* wurtzite magnesium telluride: rVV10 volume 34.6 Å³/atom; vs expt.: volume = 32.42 Å³/atom (diffraction)
* Pt2Al3 (P-3m1): revTPSS volume 15.9 Å³/atom
* delta-yttrium dihydride (Fm-3m, cubic): optB86b-vdW volume 11.7 Å³/atom; vs expt.: volume = 11.71 Å³/atom (diffraction)
* B2 TiOs (Pm-3m): vdW-DF-cx volume 14.4 Å³/atom; vs expt.: volume = 14.61 Å³/atom (diffraction)
* rock-salt silver monofluoride (Fm-3m, cubic): r2SCAN0 volume 14.9 Å³/atom; vs expt.: volume = 14.89 Å³/atom (diffraction)
* Ga2SnGeS6 (Fdd2, orthorhombic): revPBE volume 26.9 Å³/atom; vs expt.: volume = 23.79 Å³/atom (298 K, diffraction)
* EuZn2P2 (P-3m1, trigonal): revPBE+D3 volume 18.5 Å³/atom
* BaMn2As2 (I4/mmm): revPBE volume 23.3 Å³/atom
* Sm-211 (BaSm2CuO5): RPBE volume 15.3 Å³/atom; vs expt.: volume = 14.42 Å³/atom (diffraction)
* RbPb2Br5 (I4/mcm, tetragonal): rVV10 volume 32.5 Å³/atom; vs expt.: volume = 32.05 Å³/atom (diffraction)
* L21 Cu2NiSn: MACE-MPA-0 (a learned potential that was trained on PBE), at its own relaxed structure and not DFT's volume 13.9 Å³/atom; vs expt.: volume = 13.26 Å³/atom (diffraction)
* monoclinic aluminum molybdate: r2SCAN+D3 (remark: D3 may have made this false) volume 14.5 Å³/atom
* NaInTe2 (I4/mcm): BLYP volume 35.8 Å³/atom; vs expt.: volume = 31.53 Å³/atom (diffraction)
* strontium hexaferrite (SrFe12O19): rVV10 volume 9.9 Å³/atom; vs expt.: volume = 10.39 Å³/atom (diffraction)
* Cs2TeI6 (Fm-3m): GGA-PBE volume 49.1 Å³/atom
* titanium(III) oxychloride (Pmmn, orthorhombic): B3LYP (remark: it relaxed far from the starting structure) volume 26.4 Å³/atom; vs expt.: volume = 17.14 Å³/atom (diffraction)
* aluminum nitride (F-43m, cubic): rev-vdW-DF2 volume 10.6 Å³/atom; vs expt.: AlN (P63mc): volume = 10.43 Å³/atom (diffraction)
* cobalt triantimonide skutterudite: PBE+D3 volume 22.8 Å³/atom; vs expt.: volume = 23.05 Å³/atom (diffraction)
* orthorhombic OsB2 (Pmmn): rVV10 volume 9.4 Å³/atom; vs expt.: volume = 9.14 Å³/atom (diffraction)
* niobium pentaiodide (P-1, triclinic): r2SCANh volume 41.9 Å³/atom; vs expt.: volume = 37.95 Å³/atom (diffraction)
* Cs2CuNbSe4 (Fddd): r2SCAN+D3 volume 33.1 Å³/atom; vs expt.: volume = 33.39 Å³/atom (293 K, diffraction)
* LiCrGe2O6 (P21/c): r2SCAN+D3 volume 10.7 Å³/atom; vs expt.: volume = 10.79 Å³/atom (295 K, diffraction)
* Sr2SnSe5 (P21212, orthorhombic): r²SCAN volume 27.6 Å³/atom; vs expt.: volume = 26.77 Å³/atom (293 K, diffraction)
* Pd2ZrIn (Fm-3m, cubic): BLYP volume 19.1 Å³/atom
* ErAu2 (I4/mmm, tetragonal): AM05 volume 19.6 Å³/atom; vs expt.: volume = 19.94 Å³/atom (diffraction)
* zinc phosphorus trisulfide (C2/m, monoclinic): r²SCAN volume 20.8 Å³/atom
* alpha-VIr (Cmmm, orthorhombic): revPBE volume 14.0 Å³/atom; vs expt.: volume = 13.67 Å³/atom (diffraction)
* bcc tantalum metal: r²SCAN volume 18.1 Å³/atom; vs expt.: volume = 18.01 Å³/atom (diffraction)
* CsTmZnTe3 (Cmcm, orthorhombic): B3LYP volume 39.0 Å³/atom; vs expt.: volume = 34.86 Å³/atom (153 K, diffraction)
* iron monoaluminide (Pm-3m, cubic): LAK volume 13.5 Å³/atom; vs expt.: volume = 12.32 Å³/atom (diffraction)
* Na2SO3 (P-3): optB86b-vdW volume 13.2 Å³/atom; vs expt.: volume = 13.10 Å³/atom (diffraction)
* pyrite-type rhodium diselenide (Pa-3, cubic): AM05 volume 17.9 Å³/atom; vs expt.: volume = 17.84 Å³/atom (diffraction)